Q: What does OFR2 give for Ru2CuAl3 (space group Cmmm)?
A: The DOS near EF (about ±0.2 eV) is 0.319 states/eV per atom.

Q: What does r2SCAN-L give for ZnPd5As (space group P4/mmm)?
A: The DOS near EF (about ±0.2 eV) is 0.404 states/eV per atom.

Task: estimate the AM05 result for alpha′-Ag3In (uniaxially strained by +1% along [111], zero transverse strain).
Answer: DOS near EF (about ±0.2 eV) 0.298 states/eV per atom and mean Fermi speed 12.15 10⁵ m/s

Task: estimate the v2-sregTM result for Ti6Sn2O (space group P-3m1).
Answer: DOS near EF (about ±0.2 eV) 0.929 states/eV per atom

Q: What does DFT (PBEsol) give for Zr3VN4 (space group Pmm2) (on the lattice of Zr3TiN4)?
A: The DOS near EF (about ±0.2 eV) is 0.503 states/eV per atom.

Q: What does DFT-LDA give for Nb3Mo2Ru (space group P4/mmm)?
A: The DOS near EF (about ±0.2 eV) is 0.738 states/eV per atom.

Task: estimate the r2SCAN meta-GGA result for ReB2-type ruthenium diboride (space group P6_3/mmc) (uniaxial [0001] strain of +1%).
Answer: DOS near EF (about ±0.2 eV) 0.345 states/eV per atom, strain energy 2.100 meV atom⁻¹ and σ_uniaxial (tensile > 0) 7.654 GPa

Task: estimate the r2SCAN+rVV10 result for Pd5Hf (space group Cmmm).
Answer: DOS near EF (about ±0.2 eV) 0.363 states/eV per atom

Task: estimate the HISS result for Y3Si2 (space group P4/mbm) (lattice parameters set to Sc3Si2 values).
Answer: DOS near EF (about ±0.2 eV) 0.585 states/eV per atom

Task: estimate the DFT (PBEsol) result for GaAl3N2As2 (space group P3m1).
Answer: DOS near EF (about ±0.2 eV) 0.135 states/eV per atom

Task: estimate the DFT (PBEsol) result for La2CdSi (space group Pmmm).
Answer: DOS near EF (about ±0.2 eV) 0.762 states/eV per atom, shear modulus (VRH average) 24.60 GPa, VRH Young's modulus 64.51 GPa, isotropically averaged Drude plasma energy 3.366 eV, direction-averaged ρλ 18.17 10⁻¹⁶ Ω m² and Voigt-Reuss-Hill Poisson ratio ν_VRH 0.311

Q: What does r2SCAN+rVV10 give for Sc2Zr2FeRuCo2 (space group I4mm) (+2.4% equibiaxial strain in (001), other strain components zero)?
A: The DOS near EF (about ±0.2 eV) is 0.385 states/eV per atom, the strain energy is 20.91 meV atom⁻¹ and the mean in-plane normal stress in the tension-positive convention is 8.455 GPa.

Q: What does HSE06 hybrid DFT give for Ta4Nb2C3 (space group P3m1)?
A: The DOS near EF (about ±0.2 eV) is 0.206 states/eV per atom.

Q: What does r2SCAN meta-GGA give for SiSn (space group R-3m) (uniaxially strained by +1% along [0001], zero transverse strain)?
A: The DOS near EF (about ±0.2 eV) is 0.188 states/eV per atom and the mean Fermi speed is 4.588 10⁵ m/s.

Q: What does r2SCAN+rVV10 give for MoNiGa (space group Imma)?
A: The DOS near EF (about ±0.2 eV) is 0.526 states/eV per atom.

Q: What does DFT (PBEsol) give for NaCl-type indium monophosphide?
A: The DOS near EF (about ±0.2 eV) is 0.531 states/eV per atom, the mean Fermi speed is 7.497 10⁵ m/s, the isotropically averaged Drude plasma energy is 6.758 eV and the direction-averaged ρλ is 9.466 10⁻¹⁶ Ω m².

Task: estimate the DFT (PBEsol) result for Ga2AlP2As (space group P-3m1) (under 4.5 GPa pressure).
Answer: DOS near EF (about ±0.2 eV) 0.407 states/eV per atom

Q: What does AM05 give for aluminium antimonide (space group P6_3/mmc) (remark: doubtful)?
A: The DOS near EF (about ±0.2 eV) is 0.347 states/eV per atom.

Task: estimate the DFT-LDA result for iridium.
Answer: DOS near EF (about ±0.2 eV) 0.918 states/eV per atom, mean Fermi speed 7.885 10⁵ m/s, isotropically averaged Drude plasma energy 10.64 eV and direction-averaged ρλ 3.699 10⁻¹⁶ Ω m²
Experiment gives Ir (Fm-3m) a product of resistivity and mean free path of 3.8 10⁻¹⁶ Ω m² (film, 295 K, by Fuchs' model, Fuchs-Sondheimer fit of resistivity against thickness).

Q: What does DFT (PBEsol) give for Mg3Zr (space group P4/mmm)?
A: The DOS near EF (about ±0.2 eV) is 0.613 states/eV per atom, the mean Fermi speed is 4.818 10⁵ m/s, the isotropically averaged Drude plasma energy is 4.460 eV, the bare in-plane plasma frequency ωp,ab is 5.072 eV, the direction-averaged ρλ is 13.88 10⁻¹⁶ Ω m² and the basal-plane ρλ is 10.90 10⁻¹⁶ Ω m².

Q: What does TM give for In2Bi (space group P6_3/mmc)?
A: The DOS near EF (about ±0.2 eV) is 0.378 states/eV per atom.

Q: What does DFT-LDA give for Mg4Au2In (space group R-3m)?
A: The DOS near EF (about ±0.2 eV) is 0.339 states/eV per atom.

Q: What does DFT (PBEsol) give for AgCuO2 (space group Pmmm)?
A: The DOS near EF (about ±0.2 eV) is 0.495 states/eV per atom, the mean Fermi speed is 3.362 10⁵ m/s, the isotropically averaged Drude plasma energy is 3.592 eV and the direction-averaged ρλ is 13.88 10⁻¹⁶ Ω m².

Q: What does optB86b-vdW give for Cu2HgPbS4 (space group I-42m)?
A: The DOS near EF (about ±0.2 eV) is 0.336 states/eV per atom.

Task: estimate the HISS result for molybdenum diphosphide (space group C2/m) ((001) plane strained biaxially by -1.5%).
Answer: DOS near EF (about ±0.2 eV) 0.103 states/eV per atom, strain energy 8.799 meV atom⁻¹ and mean in-plane normal stress in the tension-positive convention -6.865 GPa

Q: What does HSE12s give for NiRhAl2 (space group Fm-3m)?
A: The DOS near EF (about ±0.2 eV) is 0.444 states/eV per atom, the mean Fermi speed is 6.675 10⁵ m/s, the elastic constant C11 is 163.1 GPa, the elastic constant C12 is 208.9 GPa and the elastic constant C44 is 111.9 GPa.

Q: What does r2SCAN meta-GGA give for ScTiSnN (space group P-3m1)?
A: The DOS near EF (about ±0.2 eV) is 0.470 states/eV per atom.

Task: estimate the DFT-LDA result for TiSnTe4 (space group P3m1) (-0.75% biaxial strain in the (0001) plane).
Answer: DOS near EF (about ±0.2 eV) 0.621 states/eV per atom, strain energy 0.934 meV atom⁻¹ and mean in-plane normal stress in the tension-positive convention -0.554 GPa

Q: What does DFT-LDA give for CrRh (space group Pmma) (under 2 GPa pressure)?
A: The DOS near EF (about ±0.2 eV) is 1.015 states/eV per atom and the mean Fermi speed is 3.476 10⁵ m/s.

Q: What does PBEsol+SOC give for Fe2SnGe (space group Fm-3m) (on the lattice of Fe2AlGe)?
A: The DOS near EF (about ±0.2 eV) is 0.578 states/eV per atom and the maximum spin magnetic moment on a single atom is 0.000 μ_B.

Q: What does DFT-LDA give for YNi2GeSb (space group I4mm)?
A: The DOS near EF (about ±0.2 eV) is 0.448 states/eV per atom.

Q: What does r2SCAN meta-GGA give for Al4AsTe3 (space group I4/mmm)?
A: The DOS near EF (about ±0.2 eV) is 0.304 states/eV per atom.